DFT results

Compound & Symmetry & System & Theory & Remark & Result & experiment \\
\hline
Al2Si2O7 & P21/m, no. 11 & - & SevenNet-0 (machine-learned potential) & - & lowest Γ-point phonon frequency excluding acoustic modes (imaginary reported as negative) 133.2 cm-1 & - \\
corundum-type divanadium trioxide & - & ε_[11-20] = +3%, uniaxial & r2SCAN & - & volume 10.1 Å³/atom & unstrained V2O3 (R-3c): volume = 9.88 Å³/atom (diffraction) \\
ordered Mg0.5Cd0.25Zn0.25O & Pm, no. 6 & ε_[100] = -0.8%, uniaxial & PBEsol & without LO-TO splitting & highest-frequency Γ mode without LO–TO splitting 590 cm-1 & - \\
Nb2Ir3Ru3 & P-3m1 & - & PBEsol & - & volume 14.5 Å³/atom & - \\
C10H8Br2Cl2N2Pd & P-1, no. 2 & - & vdW-DF-C09 & doubtful & me* 7.83 m0 & - \\
Rb2AsSnH & P21/m & - & r2SCAN & - & ΔEf -0.42 eV per atom & - \\
WNb3 & Immm, no. 71 & - & r2SCAN & - & electronic density of states near the Fermi level (within about 0.2 eV) 1.018 states/eV per atom; Fermi velocity averaged over the Fermi surface 4.982 10⁵ m/s & - \\
Bi2In6Ti15As & Fmmm, no. 69 & - & r2SCAN & - & ΔEf -0.27 eV per atom & - \\
GaCd2LiS4 & I-4, no. 82 & under biaxial strain of +1.5% in the (001) plane & PBEsol & - & volume 22.4 Å³/atom & - \\
beryllium monoxide & Fm-3m, no. 225 & - & PET-OMat-S (machine-learned potential) & - & volume 6.1 Å³/atom & BeO (P63mc): volume = 6.90 Å³/atom (diffraction) \\
wurtzite indium monophosphide & P63mc, no. 186 & under biaxial strain of -2.4% in the (10-10) plane & r2SCAN & - & elastic strain energy 12.47 meV per atom; mean in-plane normal stress in the tension-positive convention -3.285 GPa & - \\
HfTa3 & Fm-3m & - & AM05 & - & electronic density of states near the Fermi level (within about 0.2 eV) 1.519 states/eV per atom; Fermi velocity averaged over the Fermi surface 4.822 10⁵ m/s & - \\